DFT results

| crystal | space group | case | functional | remark | result | expt. |
|---|---|---|---|---|---|---|
| Bi$_2$Sb$_4$Te$_9$ | Cm | - | MACE-MPA-0+D3(BJ) (machine-learned potential) | - | mean atomic volume 32.4 A^3/atom | - |
| ZrO$_2$ | - | slab cut parallel to the (100) plane, approximately 8 Å thick, with Se on the outermost O sites | HSE06@PBE | - | E$_{vac}$ − E$_{CBM}$ 3.90 eV | - |
| (1 1 0)-oriented GaP surface | - | 7.7 Å thick film | PBE | - | ionization potential (IP) 5.41 eV | ionisation energy 6.01 eV ((110) face) |
| (1 1 0)-oriented KAg$_3$Se$_2$ surface | C2/m | 4.2 Å thick film | PBE | - | ionization potential (IP) 4.75 eV | - |
| monteponite (CdO) | - | - | HSE06 | - | theoretical energy band gap 0.93 eV | optical gap 2.2 eV |
| ZrS$_2$ | - | $\mathrm{Vac_{Zr}}$ (q = 0) center in a sheet, S-rich, in-plane ε$_{xx}$ = ε$_{yy}$ = -0.75%, 36 atoms per cell | LDA | doubtful: it includes the strain energy of another functional's geometry | ΔE$_f$ 4.57 eV | - |
| V$_3$GeN | Cmcm | - | r2SCAN | - | lattice parameter along the a axis 3.025 Å; lattice parameter b 10.05 Å; c-axis lattice parameter 7.719 Å | - |
| InGaSSe | - | $\mathrm{Zn_{Ga}}$ center in a sheet, 1 of 9 replaced | HSE06 | - | theoretical maximum bandgap in the neighbourhood of the Fermi energy 1.155 eV; theoretical HOMO-LUMO energy gap ΔE$_{HL}$ 0.932 eV; M$_{tot}$ per cell 1 μB; maximum local spin moment 0.203 μB | - |
| GaBSb$_2$ | P3m1 | - | PBEsol | - | lattice parameter along the a axis 3.962 Å; c-axis lattice parameter 6.701 Å; crystal density 5.906 g/cm³; average nearest-neighbor distance 2.374 Å; separation of the closest pair of atoms 2.282 Å | - |
| ilmenite-type LiTaO3 | R-3 | - | PBEsol | - | mean atomic volume 11.1 A^3/atom | LiTaO3 (R3c): volume 10.57 Å³/atom (293 K, diffraction) |
| Na$_2$Pt | Cmcm | $\mathrm{Au_{Pt}}$ center, (10$\bar{1}$0)-oriented, in-plane biaxial strain of +1.5%, 1 of 8 sites doped | PBE | - | substitutional energy -0.95 eV | - |
| TaWMo | P3m1 | - | MACE-MPA-0 (machine-learned potential) | - | mean atomic volume 16.6 A^3/atom | - |